## Ir₅NaSi₂Zr [#123]
DFT-r2SCAN results
V/N: 15.9 Å³ per atom

## Z phase (CrNTa)
DFT-r2SCAN results
V/N: 11.1 Å³ per atom

## Ag₂₀Ge₁₀OS₂₀ [#2]
DFT-HSE06 results
V/N: 22.6 Å³ per atom

## AlPO4 [Cmcm]
DFT-r2SCAN results
V/N: 9.7 Å³ per atom
measured: AlPO4 (P3221): volume = 12.88 Å³/atom (298 K, diffraction)

## La₇Tl [#225]
DFT-r2SCAN results
V/N: 34.1 Å³ per atom

## As₄Ge₁₃Te₂ [#227]
r2SCAN+rVV10 results
V/N: 24.3 Å³ per atom

## K3NaRu2O8 [C2/c]
DFT-r2SCAN results
V/N: 16.5 Å³ per atom

## K2C3O3N3H [Cmcm]
DFT-r2SCAN results
V/N: 12.4 Å³ per atom
measured: volume = 12.28 Å³/atom (150 K, diffraction)

## SrO2 [Pa-3]
DFT-r2SCAN results
V/N: 15.9 Å³ per atom
measured: SrO2 (I4/mmm): volume = 13.76 Å³/atom (diffraction)

## Sc4ZrN4 [C2/m]
DFT-r2SCAN results
V/N: 13.0 Å³ per atom

## Ti8TaSi15O47N [P1]
r2SCANh results
V/N: 11.8 Å³ per atom

## Zr28WAl13C14 [P-6]
DFT-r2SCAN results
V/N: 17.3 Å³ per atom